* cubic Rb2AgSbCl6: PBEsol me* 0.35 m₀
* HfGeSi2N4O2 [P1], on the lattice of TiGeSi2N4O2: LAK me* 0.48 m₀
* EuSrTi2O6 [I-42m], -1% biaxial strain in the (100) plane: MACE-MPA-0 (machine-learned potential) E_strained − E_unstrained 2.676 meV per atom, average in-plane stress (tensile positive) -3.551 GPa
* Heusler TiFe2Sn: PBEsol volume per atom 13.3 Å³/atom; vs lab value: volume = 13.96 Å³/atom (diffraction)
* ellisite (Tl3AsS3), at 2 GPa: r2SCAN volume per atom 25.6 Å³/atom; vs lab value: Tl3AsS3 (R3m) at ambient pressure: volume = 26.41 Å³/atom (diffraction)
* Ag2Li4BiSb [P4/nmm], -0.5% uniaxial strain along [100]: PET-OMat-S (machine-learned potential) volume per atom 18.9 Å³/atom
* Zn2SeTe [P3m1]: PBE volume per atom 26.4 Å³/atom
* InGaZnO4 [R3m], +0.8% biaxial strain in the (0001) plane: PET-OMAD-S (machine-learned potential) volume per atom 11.8 Å³/atom
* Ga3Al2AsSb4 [Imm2], +6.75% shear strain between [100] and [001]: PBE0 (remark: doubtful: the step to a band edge, which was taken from another method's bands, may not hold here) computed minimum direct band gap 1.360 eV
* LiAg2Al [Fm-3m]: LDA volume per atom 14.7 Å³/atom; vs lab value: volume = 15.74 Å³/atom (diffraction)
* PbTiO3 [R3m]: PBE volume per atom 12.9 Å³/atom; vs lab value: PbTiO3 (P4mm): volume = 12.66 Å³/atom (90 K, diffraction)
* YAl2Si2 [P-3m1]: PBE volume per atom 20.1 Å³/atom; vs lab value: volume = 20.06 Å³/atom (diffraction)
* CuSe [P42/mmc]: LDA C44 -14.31 GPa
* Ti2V4TaNbSi8 [Amm2], -2.4% uniaxial strain along [100], other dimensions held: LDA D(E) averaged from about 0.4 eV below to about 0.4 eV above EF 0.629 states/eV per atom
* Y2PtSnO6 [R-3]: LDA computed energy gap 0.00 eV
* ScB5N6 [Cm]: rev-vdW-DF2 volume per atom 8.3 Å³/atom